DFT results

formula & space group & experiment & functional & volume [A^3/atom] \\
\hline
monoclinic Li₂CoFeO₄ & P2/m, no. 10 & - & r²SCAN & 8.5 \\
KTaO3 & Pm-3m & volume 12.69 Å³/atom (298 K, diffraction) & r2SCANh & 12.6 \\
TlBi3O4Cl2 & P4/mmm & - & r2SCAN+rVV10 & 19.6 \\
V3Te2 & I4/mmm & - & r²SCAN & 21.0 \\